DFT results

According to DFT-r2SCAN, tetragonal Sb1 Te1 Th1 in P4/nmm has a crystallographic density Dx of 8.802 g/cm³, an average nearest-neighbor distance ⟨dNN⟩ of 3.241 Å, a lattice parameter along the a axis of 4.449 Å, a lattice constant c of 9.176 Å and a ⟨d⟩ from the Te site to its 5 NNs of 3.311 Å. As measured, Cs2SnBr6 (Fm-3m) has a = 10.8 Å. According to DFT-r2SCAN, vacancy-ordered double perovskite Cs2SnBr6 has a crystallographic density Dx of 4.330 g/cm³, an average nearest-neighbor distance ⟨dNN⟩ of 2.909 Å, a lattice parameter along the a axis of 10.98 Å and an average first-shell bond length around the Br site of 2.630 Å. At the DFT-PBE level, Pb2HfTiO6 in R3m shows a crystallographic density Dx of 8.909 g/cm³, an average nearest-neighbor distance ⟨dNN⟩ of 2.073 Å, a lattice parameter along the a axis of 5.763 Å and a lattice constant c of 14.32 Å. At the DFT (LDA) level, orthorhombic Al1 Mo3 Nb1 Ta1 in Cmm2 shows a crystallographic density Dx of 10.41 g/cm³, an average nearest-neighbor distance ⟨dNN⟩ of 2.691 Å, a lattice parameter along the a axis of 3.209 Å, a cell length b of 4.461 Å, a lattice constant c of 13.12 Å and a ⟨d⟩ from the Al site to its 14 NNs of 2.869 Å. According to DFT-PBEsol, monoclinic Al4 N6 Sc1 Y1 in Cm has a crystallographic density Dx of 3.777 g/cm³, an average nearest-neighbor distance ⟨dNN⟩ of 1.935 Å, a lattice parameter along the a axis of 5.704 Å, a cell length b of 9.960 Å, a lattice constant c of 5.043 Å and a lattice parameter β (conventional cell) of 90.10 degrees. Experiment gives unstrained Co2SiO4 (γ (spinel), Fd-3m) a density of 5.173 g/cm³ (296 K, X-ray diffraction). According to DFT-PBE, gamma-Co2SiO4 ((001) biaxial strain, ε = -0.5%) has a crystallographic density Dx of 5.165 g/cm³, an average nearest-neighbor distance ⟨dNN⟩ of 1.783 Å, a distance from silicon to the closest atom in its first coordination shell of 1.661 Å, a longest Si bond length in the first coordination shell of 1.661 Å and an out-of-plane strain normal to (001) of 0.479 %. According to DFT (LDA), tetragonal Ag1 Hf2 In1 in P4mm has a crystallographic density Dx of 12.30 g/cm³, an average nearest-neighbor distance ⟨dNN⟩ of 2.926 Å, a lattice parameter along the a axis of 3.128 Å, a lattice constant c of 7.998 Å and a ⟨d⟩ from the Hf site to its 14 NNs of 3.193 Å. According to PBE+D3(BJ), hexagonal Hf1 Mo1 S4 in P-6m2 has a crystallographic density Dx of 5.811 g/cm³, an average nearest-neighbor distance ⟨dNN⟩ of 2.474 Å, a lattice parameter along the a axis of 3.324 Å, a lattice constant c of 12.03 Å and a ⟨d⟩ from the Hf site to its 6 NNs of 2.507 Å. According to DFT-PBE, tetragonal Au1 La1 Si1 in I41md has a crystallographic density Dx of 8.580 g/cm³, an average nearest-neighbor distance ⟨dNN⟩ of 2.762 Å, a lattice parameter along the a axis of 4.312 Å, a lattice constant c of 15.15 Å and a ⟨d⟩ from the Au site to its 3 NNs of 2.507 Å. At the DFT-PBE level, Ca2HfRuO6 in P4/mmm shows a crystallographic density Dx of 5.849 g/cm³, an average nearest-neighbor distance ⟨dNN⟩ of 2.148 Å, a lattice parameter along the a axis of 4.016 Å, a lattice constant c of 8.023 Å and a ⟨d⟩ from the Ca site to its 12 NNs of 2.839 Å. At the DFT-PBEsol level, VSiCSn in Pmm2 (remark: not the ground state; doubtful) shows a crystallographic density Dx of 5.536 g/cm³, an average nearest-neighbor distance ⟨dNN⟩ of 2.101 Å, a lattice parameter along the a axis of 2.950 Å, a cell length b of 3.033 Å, a lattice constant c of 7.033 Å and a ⟨d⟩ from the V site to its 4 NNs of 2.655 Å. When Y (P63/mmc) is measured, the density is 4.48 g/cm³ and a = 3.65, c = 5.73 Å (hexagonal). According to DFT-PBE, hcp Y in P63/mmc has a crystallographic density Dx of 4.513 g/cm³, an average nearest-neighbor distance ⟨dNN⟩ of 3.530 Å, a lattice parameter along the a axis of 3.653 Å, a lattice constant c of 5.662 Å and a ⟨d⟩ from the Y site to its 12 NNs of 3.591 Å. According to DFT-PBE, orthorhombic Co3 Fe4 Pt1 in Cmmm has a crystallographic density Dx of 10.16 g/cm³, an average nearest-neighbor distance ⟨dNN⟩ of 2.475 Å, a lattice parameter along the a axis of 5.847 Å, a cell length b of 11.61 Å, a lattice constant c of 2.867 Å and a ⟨d⟩ from the Pt site to its 14 NNs of 2.728 Å. In experiments on NiCo2O4 (Fd-3m), the density is 5.99 g/cm³ (spinel, powder, theoretical (X-ray) density) and a = 8.112 Å (spinel). According to DFT-r2SCAN, NiCo2O4 in Fd-3m has a crystallographic density Dx of 6.198 g/cm³, an average nearest-neighbor distance ⟨dNN⟩ of 1.909 Å, a lattice parameter along the a axis of 8.019 Å and a ⟨d⟩ from the O site to its 4 NNs of 1.910 Å. As measured, Li2S (Fm-3m) has a density of 1.66 g/cm³ and a = 5.716 Å (anti-fluorite, 298 K). At the DFT-PBEsol level, antifluorite Li2S in Fm-3m shows a crystallographic density Dx of 1.688 g/cm³, an average nearest-neighbor distance ⟨dNN⟩ of 2.449 Å, a lattice parameter along the a axis of 5.655 Å and a ⟨d⟩ from the S site to its 8 NNs of 2.449 Å. At the DFT-PBEsol level, orthorhombic Ge2 O1 Zr1 in Cmmm shows a crystallographic density Dx of 6.403 g/cm³, an average nearest-neighbor distance ⟨dNN⟩ of 2.290 Å, a lattice parameter along the a axis of 5.383 Å, a cell length b of 6.560 Å, a lattice constant c of 7.417 Å and a ⟨d⟩ from the Ge site to its 7 NNs of 2.699 Å. In experiments on Ge1 S1 Se1 (α), the density is 4 g/cm³. According to PBE+D3(BJ), trigonal Ge1 S1 Se1 in P3m1 has a crystallographic density Dx of 4.915 g/cm³, an average nearest-neighbor distance ⟨dNN⟩ of 2.479 Å, a lattice parameter along the a axis of 3.504 Å, a lattice constant c of 11.67 Å and a ⟨d⟩ from the Ge site to its 6 NNs of 2.494 Å. At the DFT-PBE level, hexagonal Au1 Cu1 Te4 V2 in P-6m2 shows a crystallographic density Dx of 6.460 g/cm³, an average nearest-neighbor distance ⟨dNN⟩ of 2.596 Å, a lattice parameter along the a axis of 3.993 Å, a lattice constant c of 16.25 Å and a ⟨d⟩ from the Te site to its 4 NNs of 2.706 Å. According to DFT-PBEsol, tetragonal Ba1 Cd2 Mg1 O4 in P4/mmm has a crystallographic density Dx of 6.134 g/cm³, an average nearest-neighbor distance ⟨dNN⟩ of 2.287 Å, a lattice parameter along the a axis of 4.289 Å, a lattice constant c of 6.628 Å and a ⟨d⟩ from the Mg site to its 8 NNs of 2.594 Å. In experiments on Se2 Ti1 (hexagonal, P-3m1) at ambient pressure, the density is 5.26 g/cm³. According to PBE+D3(BJ), cubic Se2 Ti1 in Pa-3 (P = 2 GPa) has a crystallographic density Dx of 5.723 g/cm³, an average nearest-neighbor distance ⟨dNN⟩ of 2.551 Å and a closest interatomic contact involving titanium of 2.551 Å. Experimentally, Cs2NaScCl6 (Fm-3m) has a = 10.488 Å (X-ray powder diffraction). According to DFT-PBEsol, double perovskite Cs2NaScCl6 in Fm-3m has a crystallographic density Dx of 3.221 g/cm³, an average nearest-neighbor distance ⟨dNN⟩ of 2.739 Å, a lattice parameter along the a axis of 10.41 Å and a ⟨d⟩ from the Sc site to its 6 NNs of 2.470 Å. At the DFT-PBE level, Cd2Zn in I4/mmm shows a crystallographic density Dx of 7.959 g/cm³, an average nearest-neighbor distance ⟨dNN⟩ of 2.969 Å, a lattice parameter along the a axis of 3.067 Å, a lattice constant c of 12.87 Å and a ⟨d⟩ from the Cd site to its 12 NNs of 3.086 Å. When HgTe (coloradoite, F-43m) is measured, the density is 8.0855 g/cm³ (X-ray). According to DFT-PBEsol, rock-salt HgTe in Fm-3m has a crystallographic density Dx of 10.08 g/cm³, an average nearest-neighbor distance ⟨dNN⟩ of 3.001 Å, a lattice parameter along the a axis of 6.002 Å and a closest interatomic contact involving mercury of 3.001 Å. Experimentally, unstrained SrTiO3 (Pm-3m) has a density of 5.13 g/cm³ (synthetic). At the DFT-PBEsol level, cubic SrTiO3 in Pm-3m (-1% strain applied along the [001] axis) shows a crystallographic density Dx of 5.181 g/cm³, an average nearest-neighbor distance ⟨dNN⟩ of 2.101 Å, a distance from strontium to the closest atom in its first coordination shell of 2.744 Å, a longest Sr bond length in the first coordination shell of 2.761 Å and an avg. transverse strain εT of 0.233 %.